First-principles data

compound; space group; method; result; experimental value
orthorhombic ErBiW2O9; Pnma, no. 62; DFT (PBEsol); "cell length a 31.915 Å; lattice constant b 5.620 Å; lattice parameter c 3.903 Å"; a = 32.112, b = 5.64, c = 3.958 Å (293 K, diffraction, on the paper's own axes)
titanite-type CaSi2O5; C2/c; revPBE+D3; "cell length a 6.350 Å; lattice constant b 8.423 Å; lattice parameter c 6.567 Å; unit-cell angle β 113.05 degrees"; a = 6.342 Å (single crystal, single-crystal X-ray diffraction at room pressure, on the paper's own axes)
galena (PbS); Fm-3m, no. 225; optB86b-vdW; cell length a 5.955 Å; a = 5.936 Å (galena)
pyrite-type NiS2; Pa-3; OFR2; cell length a 5.610 Å; a = 5.688 Å (powder)
siderite (FeCO3); -; BLYP; "cell length a 4.763 Å; lattice parameter c 15.744 Å"; a = 4.689, c = 15.373 Å (siderite, calcite type)
monoclinic LiYbW2O8; P2/c, no. 13; r2SCAN meta-GGA; "cell length a 4.964 Å; lattice constant b 5.864 Å; lattice parameter c 10.838 Å; unit-cell angle β 114.73 degrees"; -
orthorhombic Ba3GeS5; Pnma, no. 62; RPBE; "cell length a 12.463 Å; lattice constant b 9.686 Å; lattice parameter c 8.938 Å"; a = 12.053, b = 9.55, c = 8.598 Å (296 K, diffraction, on the paper's own axes)
TaMn2 Laves phase; -; SCAN; "cell length a 4.925 Å; lattice parameter c 7.923 Å"; a = 4.864, c = 7.943 Å (C14)
orthorhombic TiB; Pnma, no. 62; revTPSS; "cell length a 6.070 Å; lattice constant b 3.040 Å; lattice parameter c 4.535 Å"; a = 6.14, c = 4.57 Å (polycrystal, Debye-Scherrer X-ray powder diffraction, on the paper's own axes)
CoTiO3; R-3; vdW-DF-cx; "cell length a 5.004 Å; lattice parameter c 13.836 Å"; a = 5.064, c = 13.908 Å (ilmenite, 150 K, neutron powder diffraction)
GdC2; I4/mmm; HSE06 hybrid DFT; "cell length a 3.728 Å; lattice parameter c 6.250 Å"; a = 3.718, c = 6.275 Å (diffraction)
CuHg(SeO3)2; P21/c; revTPSS; "cell length a 7.592 Å; lattice constant b 10.695 Å; lattice parameter c 7.439 Å; unit-cell angle β 94.58 degrees"; -